DFT results

When rocksalt LaAs (space group Fm3̄m) (-1.2% biaxial strain in the (001) plane) is calculated with PBE (remark: without LO-TO splitting), the maximum zone-center phonon frequency (no LO-TO splitting) is 134 cm-1.
When WNbO₄ (space group P4̄2₁m) is calculated with PET-OMat-S (machine-learned potential) (remark: doubtful: it relaxed to a cell whose proportions differ from the given one's by over 8%; without LO-TO splitting), the maximum zone-center phonon frequency (no LO-TO splitting) is 738 cm-1.
When RbAgGeF₆ (space group P3m1) is calculated with SevenNet-l3i5 (machine-learned potential) (remark: without LO-TO splitting), the maximum zone-center phonon frequency (no LO-TO splitting) is 561 cm-1.
When CdHgSTe (space group P3m1) is calculated with SevenNet-0+D3(BJ) (machine-learned potential) (remark: without LO-TO splitting), the maximum zone-center phonon frequency (no LO-TO splitting) is 248 cm-1.
We ran rigid-ion Morse (force field) on rutile GeO2 (space group P42/mnm) (+1.6% biaxial strain in the (001) plane) (remark: without LO-TO splitting) and found that its maximum zone-center phonon frequency (no LO-TO splitting) is 943 cm-1. In the lab, unstrained GeO2 (rutile, P42/mnm) shows a highest zone-centre phonon of 870 cm⁻¹ (B2g Raman).
We ran SevenNet-l3i5 (machine-learned potential) on Hf2ZrNbO8 (space group Amm2) (remark: without LO-TO splitting) and found that its maximum zone-center phonon frequency (no LO-TO splitting) is 661 cm-1.
We ran LDA on 4H-ZnS (space group P63mc) (remark: without LO-TO splitting) and found that its maximum zone-center phonon frequency (no LO-TO splitting) is 370 cm-1. In the lab, ZnS (F-43m) shows a highest zone-centre phonon of 277.5 cm⁻¹ (16 K, Raman scattering).
We ran LDA on delafossite AgInO₂ (remark: without LO-TO splitting) and found that its maximum zone-center phonon frequency (no LO-TO splitting) is 626 cm-1. Measurements on it find a highest zone-centre phonon of 614 cm⁻¹ (3-layer polytype, powder, Raman).
When Sn₂GeSeTe₂ (space group P3̄m1) is calculated with PET-OMAD-S (machine-learned potential) (remark: without LO-TO splitting), the maximum zone-center phonon frequency (no LO-TO splitting) is 150 cm-1.
When trigonal Te (space group P3121) is calculated with revPBE+D3(BJ) (remark: without LO-TO splitting), the maximum zone-center phonon frequency (no LO-TO splitting) is 128 cm-1. Experiment gives Te (P3121) a highest zone-centre phonon of 144 cm⁻¹ (crystalline tellurium (helical chains), Raman spectroscopy).
We ran PBEsol on B2 TiNi (remark: without LO-TO splitting) and found that its maximum zone-center phonon frequency (no LO-TO splitting) is 213 cm-1.
We ran PET-OMAD-S (machine-learned potential) on NaBiS2 (space group R-3m) (-0.5% biaxial strain in the (0001) plane) (remark: without LO-TO splitting) and found that its maximum zone-center phonon frequency (no LO-TO splitting) is 260 cm-1.
We ran PBE on ScNbO₄ (space group P4̄m2) (remark: without LO-TO splitting) and found that its maximum zone-center phonon frequency (no LO-TO splitting) is 635 cm-1.
We ran PET-MAD-S 1.6 (machine-learned potential) on Pd₂AuAg (space group Fm3̄m) (remark: without LO-TO splitting) and found that its maximum zone-center phonon frequency (no LO-TO splitting) is 170 cm-1.
We ran PET-OMat-S (machine-learned potential) on Ti₄CN₃ (space group C2/m) (remark: without LO-TO splitting) and found that its maximum zone-center phonon frequency (no LO-TO splitting) is 671 cm-1.
When ordered Mg₀.₇₅Zn₀.₂₅S (space group Pm3̄m) (-2.25% biaxial strain in the (001) plane, other dimensions held) is calculated with PET-OMAD-S+D3(BJ) (machine-learned potential) (remark: without LO-TO splitting), the maximum zone-center phonon frequency (no LO-TO splitting) is 388 cm-1.